DFT results

At the r2SCAN level, CaMnS2O8 (C2/m) shows a largest spin moment on one atom of 4.388 μB.
According to PBEsol, tetragonal Na$_2$KBN$_2$ (I4/mmm) has a lowest optical phonon at the zone centre (negative if imaginary) of 89.74 cm⁻¹.
According to PET-OMAD-S (machine-learned potential), Cu3Au-type Ir$_3$Ta (P = 2 GPa) has a lowest optical phonon at the zone centre (negative if imaginary) of 139.0 cm⁻¹.
According to r2SCAN, tetragonal EuC$_2$ (I4/mmm) (+2% (001) biaxial strain) (remark: without LO-TO splitting) has a highest zone-center phonon frequency of 1811 cm⁻¹. In the lab, unstrained EuC2 (C2/c) shows a highest zone-centre phonon of 1837 cm⁻¹ (powder, Raman).
At the LDA level, trigonal Zn$_2$MgSrSi$_2$ (P$\bar{3}$m1) shows a volume of 18.8 Å³ per atom.
According to HSE06+D3, rhombohedral PdO$_2$ (R$\bar{3}$m) (lattice parameters set to NiO$_2$ values) has a computed band gap of 3.04 eV.
At the r2SCAN level, rock-salt ScSe (+0.75% (110) biaxial strain) shows a density of states within about 0.2 eV of the Fermi level of 0.612 states/eV per atom, a mean Fermi velocity of 6.544 10⁵ m/s, an energy relative to the unstrained cell of 1.176 meV/atom and a mean in-plane stress, positive in tension of 1.179 GPa.
At the LDA level, D022 Mn$_3$Ge (remark: not the ground state) shows a net magnetic moment of 0.83 μB per atom. Measurements on Mn3Ge (I4/mmm) find a saturation moment per atom of 0.23 μB (D0_22, 298 K, composition Mn3.4Ge).
According to r2SCAN, triclinic Al$_2$CdSeTe$_3$ (P1) has a computed smallest direct gap of 2.176 eV.
At the PBEsol+DMFT level, trigonal Mn$_2$SrP$_2$ (P$\bar{3}$m1) shows a largest lasting moment of a d shell in the paramagnet of 1.962 μB and a largest instantaneous moment of a d shell of 2.649 μB.
According to r2SCAN, SrMgAgSi2 (I-4m2) has a formation energy of -0.38 eV per atom.
According to PET-MAD-S 1.6 (machine-learned potential), monoclinic ordered InP$_{0.6}$As$_{0.2}$Sb$_{0.2}$ (Cm) (+2.25% (001) biaxial strain) has a volume of 28.6 Å³ per atom.
At the PBEsol+D3(BJ) level, monoclinic ordered In$_{0.75}$Ga$_{0.25}$Se$_{0.75}$S$_{0.25}$ (Cm) shows a volume of 26.3 Å³ per atom.
According to PET-OMAD-S (machine-learned potential), orthorhombic ordered Sn$_{0.2}$Ge$_{0.7}$Si$_{0.1}$ (Imm2) has an elastic Debye temperature of 283.3 K.
According to OFR2, tetragonal GaHfSb (P4/nmm) has a volume of 20.7 Å³ per atom.
At the r2SCAN+D3(BJ)-ATM level, double perovskite NbAlSr$_2$O$_6$ (+1.6% [110] uniaxial strain) shows a volume of 11.8 Å³ per atom.
At the PBEsol level, orthorhombic Au$_5$Co (Cmmm) (remark: not the ground state) shows a formation energy of 0.15 eV per atom.
According to r2SCAN, SrAgSi3 (I4mm) (-1.2% biaxial strain in the (110) plane) has a strain normal to the (110) plane of 1.222 %.
At the LAK level, CuAl2-type Fe$_2$B (P = 8 GPa) shows a net magnetic moment of 1.58 μB per atom. Experimentally, Fe2B (I4/mcm) at ambient pressure has a saturation moment per atom of 1.27 μB (extrapolated to 0 K).
At the HSE06 level, orthorhombic Bi$_3$AuCu$_2$Ba$_6$ (Immm) (remark: without LO-TO splitting) shows a highest zone-center phonon frequency of 97 cm⁻¹.
According to LDA, MgTi3N (Pm-3m) (on the lattice of MgZr3N) has a density of states within about 0.2 eV of the Fermi level of 0.881 states/eV per atom.
At the MS2 level, tetragonal Al$_3$BN$_2$P$_2$ (P$\bar{4}$m2) (P = 4 GPa) shows a computed band gap of 0.66 eV.
According to HSE06, rhombohedral MoNbTiP$_3$ (R3) (remark: without LO-TO splitting) has a highest zone-center phonon frequency of 406 cm⁻¹.
According to PBEsol, cubic AgLiNaAs (F$\bar{4}$3m) (remark: without LO-TO splitting) has a highest zone-center phonon frequency of 272 cm⁻¹.
According to vdW-DF3-opt1, ZrVC (C2/m) has a formation energy of -0.56 eV per atom.
According to PET-OMat-S (machine-learned potential), orthorhombic ordered Hf$_{1.5}$Ti$_{0.5}$CN (Cmmm) has a volume of 11.6 Å³ per atom.
According to HSEsol, orthorhombic Al$_4$Pt$_2$MoTi (Pmmm) has a volume of 14.6 Å³ per atom.
At the r2SCAN level, hexagonal Cr$_3$Ta$_4$ (P6/mmm) (+2.4% [0001] uniaxial strain) shows a mean transverse strain of -0.543 %.
According to PBEsol, trigonal IrLiTe$_2$ (P$\bar{3}$m1) (under +6.75% shear between [11$\bar{2}$0] and [1$\bar{1}$00]) has an energy relative to the unstrained cell of 15.68 meV/atom and a shear stress of 3.403 GPa.
According to PBEsol, monoclinic RhCoNb$_{10}$ (C2/m) has a density of states within about 0.4 eV of the Fermi level of 0.915 states/eV per atom, a shear modulus (Hill average) of 61.37 GPa, a Young's modulus (Hill average) of 166.9 GPa, a highest zone-centre vibration of the computed cell of 254.0 cm⁻¹, a Poisson's ratio (Hill average) of 0.360 and a longitudinal speed of sound in a polycrystal of 5.533 km/s.
According to PBEsol, VMo (Pm-3m) (1 + 1 superlattice) has a computed band gap of 0.00 eV.
At the r2SCAN level, wurtz-stannite Cu$_2$MgSiSe$_4$ (-2.4% [010] uniaxial strain) shows a lowest optical phonon at the zone centre (negative if imaginary) of 45.45 cm⁻¹, a mean electronic relative permittivity of 7.059 and a long-wavelength refractive index (mean over directions) of 2.657.